crystal & symmetry & system & method & remark & result & experimental value \\
\hline
Sn2Zn3MgSi2O12 & R3 & - & RPBE & doubtful: it includes the strain energy of another functional's geometry & E_mix (ref. Zn2SnSiO6 and Mg2SnSiO6, both R3) -2.623 meV/atom & - \\
GeSi11 & Cm & neutral Si vacancy defect (site 11 of 11), supercell size: 36 atoms & HSE06 & doubtful & total magnetization of the cell 2 Bohr magnetons; maximum local spin moment 0.203 Bohr magnetons & - \\
GeSiC2 & P63mc & neutral Ge self-interstitial, 32-atom host supercell, chemical potentials taken from the elemental phases & PBEsol & - & formation enthalpy 9.35 eV & - \\
BiIn2Ni6Sb & Pmm2 & - & SevenNet-l3i5 (machine-learned potential) & - & bulk modulus K 111 GPa & - \\
Ti2Pt2SiGe & P-4m2 & Cu substituting for Pt, 1 in 8 & r2SCAN+rVV10 & doubtful: it includes the strain energy of another functional's geometry & ΔE_sub 2.79 eV & - \\
NiCoSi4 & R-3m & (11-20) face, 7.5 Å thin film & LDA & doubtful: it includes the strain energy of another functional's geometry & surface energy 1.87 J/m² & - \\
Ga4Te2SeS & P3m1 & Hg at the Ga position (site 3 of 4), doped with 6.25% mercury & PBE+D4 & doubtful: the moment doesn't fit the electron count, so bands are partly filled on this k-mesh & total magnetization of the cell 0.553 Bohr magnetons; maximum local spin moment 0.053 Bohr magnetons & - \\
lonsdaleite (C) & P63/mmc & (0001) face, 8.3 Å layer with hydrogen surface passivation & HSE06@PBE & - & VBM depth below vacuum 3.89 eV & - \\
CoNi2PdGe2Si2 & Pm & - & SevenNet-0 (machine-learned potential) & - & formation energy from the elements -0.41 eV/atom & - \\
TaAlBa2O6 & P4/mmm & neutral O self-interstitial, supercell size: 30 atoms & PBEsol & - & calculated maximum gap around the Fermi energy 0.453 eV; calculated occupied-unoccupied gap 0.453 eV & - \\
HfO2 & Pbca & (001) face, 15.2 Å thin film & PBEsol & - & E_vac − E_CBM 3.62 eV & HfO2 (phase not stated): electron affinity 2.5 eV \\
1T-VS2 & - & - & rev-vdW-DF2 & - & formation energy from the elements -1.05 eV/atom & - \\
HgCd2Te3 & I-4m2 & (100) face, 4.7 Å thin film & PBE & - & VBM depth below vacuum 5.30 eV & - \\
Na3SbS4 & I-43m & - & PET-OMAD-S+D3(BJ) (machine-learned potential) & - & mean atomic volume 20.9 Å³/atom & Na3SbS4 (P-421c): volume 23.39 Å³/atom (diffraction) \\
ReMoS4 & - & neutral S vacancy defect (next to 1 Mo and 2 Re) in a sheet, supercell size: 36 atoms & LDA & - & out-of-plane distance between the outermost atoms 3.280 angstrom; average displacement of first-nearest-neighbor atoms away from the defect site -0.042 angstrom; max. displacement of host atoms 0.136 angstrom & - \\
W2S3Te & Pmn21 & Br at the Te position, 1 of 4 replaced & PBE+D3(BJ) & - & lattice parameter a 3.218 angstrom; lattice parameter b 5.540 angstrom; lattice constant c 12.69 angstrom; ⟨dNN⟩ (dopant site, 3-fold coordination) 2.649 angstrom; atomic volume change ΔΩ/Ω0 -1.370 % & - \\
MoSeTe & P-3m1 & - & PET-MAD-S 1.6+D3(BJ) (machine-learned potential) & - & mean atomic volume 23.0 Å³/atom & - \\
TiC & - & (001)-oriented film, ~9 Å thick & WC & - & work function 4.37 eV & - \\
Al2PAs & Pmn21 & - & PBEsol & doubtful & hole conductivity effective mass (directional harmonic mean) 0.446 mₑ & - \\
GaAlAs2 & Cm & - & GFN1-xTB (tight binding) & - & highest Γ-point phonon frequency of the simulation cell 323.0 cm^-1 & - \\
FeB-type TiSi & Pnma & (010) face, 5.4 Å thin film & PBEsol & - & mean density of states in a window of roughly ±0.2 eV centred on EF 0.612 states/eV per atom & - \\
2H-MoS2 & - & Sc at the Mo position, biaxial ε∥ = +0.75% on (0001), doping level 1/8 & PBE+D3(BJ) & - & lattice parameter a 3.173 angstrom; lattice constant c 11.98 angstrom; ⟨dNN⟩ (dopant site, 6-fold coordination) 2.467 angstrom; atomic volume change ΔΩ/Ω0 -0.671 % & - \\
HfOS & P213 & - & LDA & - & formation energy from the elements -2.94 eV/atom & - \\
Fe3NiSi2 & Amm2 & (010) surface, 5.8 Å film & PBEsol & - & average nearest-neighbour interatomic distance 2.331 angstrom; vertical distance between the film's topmost and bottommost nuclei 4.147 angstrom; smallest interatomic separation 2.249 angstrom & - \\